First-principles data

formula; space group; system; functional; remark; ionization potential [eV]; expt.
(100) Cd5Se4Te surface; No. 82; 14.6 Å film; DFT (r2SCAN); -; 5.74; -
(100) rutile magnesium fluoride surface; -; 13.9 Å film; TM; -; 9.55; -
(101) Li4SSe surface; No. 123; 10.0 Å film; DFT (PBEsol); -; 4.55; -
(010) GeSi5 surface; No. 11; 7.7 Å film, hydrogen-capped; DFT (PBEsol); -; 4.67; -
(100) Li2MgTiO4 surface; No. 119; 4.0 Å film; r²SCAN+D3(BJ)-ATM; -; 5.96; -
(010) MgCdSe2 surface; No. 8; 4.3 Å film; hybrid DFT (HSE06); -; 6.69; -
(11-20) In2Ga2AsSb3 surface; No. 156; 11.0 Å film; SCAN+rVV10; -; 4.81; -
corundum-type In2O3; R-3c; (0001) surface, 7.3 Å film; DFT (PBEsol); -; 6.77; In2O3 (Ia-3): ionisation energy = 8.15 eV
NiBi2F8; -; sheet; HISS; -; 10.06; -
Lu2O3; R-3c; (0001) surface, 7.4 Å film; DFT (PBEsol); -; 3.84; -
SnZnS2; -; copper-on-zinc substitution in a sheet, 1 in 8; AM05; doubtful; 5.61; -
(110) Ba2PoMnO6 surface; No. 225; 11.6 Å film; DFT (PBEsol); not the ground state; 3.95; -
(110) zinc-blende ZnTe surface; -; 12.8 Å film; DFT (r2SCAN); -; 5.41; ionisation energy = 5.76 eV ((110) face)
WSSe; No. 51; sheet, 4 layers; rev-vdW-DF2; -; 5.07; -
GaAl2Te3; No. 12; sheet, 2 layers; HSE06+D3(BJ); -; 5.38; -
(101) LaZnPO surface; No. 129; 3.6 Å film; DFT (r2SCAN); -; 4.07; -